First-principles data

GFN1-xTB (tight binding) gives Ge5Si (Imm2) a calculated band gap of 0.25 eV.
WC gives zinc-blende BP a calculated band gap of 1.16 eV. In the lab, BP (F-43m) shows a band gap of 2.0 eV (298 K).
rSCAN gives thiogallate-type CdAl2S4 a calculated band gap of 3.51 eV. Experimentally, it has a band gap of 4.2 eV (tetragonal, approximate).
GGA-PBE gives ZrNbCN (P4mm) (+1.5% uniaxial strain along [001]) a calculated band gap of 0.00 eV.
r2SCANh predicts that ScAgSTe (Pmm2) has a calculated band gap of 0.72 eV.
GGA-PBEsol gives a 2D sheet of MgP2TiS6 (remark: not the ground state) a calculated band gap of 0.00 eV.
PBE+D3 gives TlBi (P4/mmm) a calculated band gap of 0.00 eV.
PBE0@PBE gives LiBiSeTe (Pmn21) (+3% uniaxial strain along [001], other dimensions held) a calculated band gap of 1.98 eV.
r²SCAN predicts that LuTaO4 (Pnc2) has a calculated band gap of 4.23 eV.
GGA-PBEsol gives Sb2FeGaO6 (R3) ((0001) in-plane biaxial strain of -1%) a calculated band gap of 0.68 eV.
GGA-PBE predicts that YNbO4 (P-4m2) has a calculated band gap of 1.70 eV. As measured, YNbO4 (monoclinic fergusonite, C2/c) has a band gap of 4.55 eV (powder, UV-vis diffuse reflectance).
LDA predicts that Ti2SiN (R-3m) has a calculated band gap of 0.00 eV.
r²SCAN gives ordered KTa0.5Nb0.5O3 (P4mm) ((001) in-plane biaxial strain of +1%) a calculated band gap of 1.94 eV. In experiments on unstrained KTa0.5Nb0.5O3 (alloy), the band gap is 3.6 eV.
HSE06@PBE predicts that calcite-type MgCO3 (ε_biax = +3% in the (0001) plane, all other strains zero) has a calculated band gap of 7.05 eV.
HSE06@PBE predicts that MgGeO2 (Cm) (at 2 gigapascals) has a calculated band gap of 2.04 eV.
GGA-PBEsol predicts that WC-type ZrS (P-6m2) has a calculated band gap of 0.00 eV. In the lab, ZrS (NaCl type, Fm-3m) shows a band gap of 0 eV (a metal, no gap).
GGA-PBE predicts that CsGeClI2 (Pmmm) (using the CsSnClI2 cell parameters) has a calculated band gap of 1.99 eV.
PBE0@PBE predicts that CsAgO (Cmcm) has a calculated band gap of 3.36 eV.
WC gives TaNb (Cmmm) a calculated band gap of 0.00 eV.
HSE06@PBE predicts that ZnS (P3m1) has a calculated band gap of 3.34 eV. Experimentally, ZnS (sphalerite, F-43m) has a band gap of 3.7 eV (0 K).
GGA-PBEsol gives Ge2Sb2Se5 (Cm) ((010) in-plane biaxial strain of +0.8%) a calculated band gap of 0.00 eV.
r²SCAN predicts that GeSb2Se2Te2 (R-3m) ((0001) in-plane biaxial strain of -3%) has a calculated band gap of 0.00 eV.
PBE0 gives In2S3 (R-3c) a calculated band gap of 1.86 eV. In the lab, In2S3 (beta, tetragonal, I41/amd) shows a band gap of 2.0 eV (single crystal, optical absorption).
HSE06@PBE gives Ba2LaNbO6 (C2/m) (-1.5% axial strain in the [001] direction) a calculated band gap of 4.98 eV.
GGA-PBE predicts that NiCuAl (F-43m) (using the PtCuAl cell parameters) has a calculated band gap of 0.00 eV.
GGA-PBE predicts that ordered In0.5Ga0.25Al0.25As (Pm) has a calculated band gap of 0.00 eV.
GGA-PBE gives ordered Pt2Ge0.25Si0.75 (P2/m) ((001) in-plane biaxial strain of +1%) a calculated band gap of 0.00 eV.
r²SCAN predicts that In2GaP2As (P3m1) has a calculated band gap of 0.47 eV.
LDA gives TiO2 (I41/amd) (on the lattice of HfO2) a calculated band gap of 1.86 eV. When unstrained TiO2 (phase not stated) is measured, the band gap is 3.0 eV (298 K).
HSE predicts that Cs2CaH2Cl2 (P4/mmm) has a calculated band gap of 4.93 eV.
rev-vdW-DF2 gives GePb3C6 (R3m) a calculated band gap of 0.00 eV.
HSE06@PBE predicts that Cd3S2Se (P3m1) has a calculated band gap of 1.58 eV.